[GGA-PBEsol] gallium scandium indium nitride GaSc₂In₃N₆ [No. 156]: calculated E_g^dir = 1.411 eV
[rVV10] HfZrPtSe₃STe₂ [No. 8]: mean atomic volume = 26 A^3/atom
[r²SCAN+D3(BJ)] C2ClNO [P-1] (remark: doubtful): unit-cell parameter a = 3.968 Å, cell length c = 6.822 Å
[GGA-PBEsol] aluminum bismuth oxide AlBiO₃ [No. 12]: ε_∞ (isotropic average) = 5.519, static refractive index n(0) averaged over directions = 2.349
[rVV10] I (iodine) [No. 13], +1% biaxial strain parallel to (001): mean atomic volume = 43 A^3/atom [experimental value: unstrained I (Cmce): volume = 42.63 Å³/atom (diffraction)]
[PET-OMat-S (machine-learned potential)] intermetallic MgScRh [No. 107] (remark: without LO-TO splitting): highest Γ-point phonon frequency = 310 cm⁻¹
[r²SCAN] CaAu3Si [I4mm]: mean atomic volume = 20 A^3/atom
[DFT-LDA] GaBNP [Pmc21], -1.2% uniaxial strain along [100]: calculated band gap = 0.3 eV
[r²SCAN] Ni2AgCuIn2 [P3m1], -2% biaxial strain in the (11-20) plane: lowest optical phonon frequency at Γ (imaginary shown as negative) = 71.08 cm⁻¹
[PET-MAD-S 1.6 (machine-learned potential)] IrS₂ (iridium(IV) sulfide) [No. 136]: mean atomic volume = 18 A^3/atom [experimental value: IrS2 (Pnma): volume = 16.54 Å³/atom (diffraction)]
[MACE-MPA-0 (machine-learned potential)] Mg2NbPd3 [P4/mmm], +2% biaxial strain in the (100) plane: lowest optical phonon frequency at Γ (imaginary shown as negative) = 68.03 cm⁻¹
[DFT-LDA] strontium tin fluoride SrSnF₆ [No. 148] (remark: doubtful): reciprocal of the direction-averaged inverse hole effective mass = 2.300 m0
[LAK] ordered Mg₂Si₀.₅Ge₀.₅ [No. 166] (remark: doubtful: it includes the strain energy of another functional's geometry): formation energy per atom = -0.2 eV atom⁻¹
[SOGGA] CdHg₂STe₂ [No. 21]: mean atomic volume = 27 A^3/atom
[PET-OMat-S+D3(BJ) (machine-learned potential)] yttrium aluminum nitride YAl₂N₃ [No. 44]: mean atomic volume = 12 A^3/atom
[r²SCAN] intermetallic TaPd₂ [No. 71], +3.6% biaxial strain parallel to (001) (remark: doubtful: the average over energy may be far from the value at the Fermi level itself, and can even change the other way): mean density of states in a window of roughly ±0.2 eV centred on E_F = 0.599 states/eV per atom
[WC] intermetallic Pd₃Zn [No. 221], -0.75% biaxial strain parallel to (001): mean atomic volume = 14 A^3/atom
[r²SCAN] intermetallic RuGa₂ [No. 70], under 9 GPa: longest Ru bond length in the first coordination shell = 2.692 Å, volume change = -4.431 %
[GGA-PBEsol] calcium lanthanum iron oxide Ca₂LaFeO₆ [No. 225] (remark: not the ground state): mean atomic volume = 14 A^3/atom
[r²SCAN+D4] AgCuZnSiTe2Se2 [P1]: mean atomic volume = 25 A^3/atom
[r²SCANh] Cd₄ZnS₄Te [No. 44]: mean atomic volume = 26 A^3/atom
[SevenNet-l3i5 (machine-learned potential)] intermetallic AlMo₅ [No. 65]: formation energy per atom = -0.1 eV atom⁻¹
[MACE-MPA-0 (machine-learned potential)] zirconium tantalum niobium nitride ZrTaNb₂N₄ [No. 25] (remark: without LO-TO splitting): highest Γ-point phonon frequency = 637 cm⁻¹
[GGA-PBEsol] cesium strontium fluoride Cs₂SrF₄ [No. 139], +1% biaxial strain parallel to (001) (remark: without LO-TO splitting): highest Γ-point phonon frequency = 336 cm⁻¹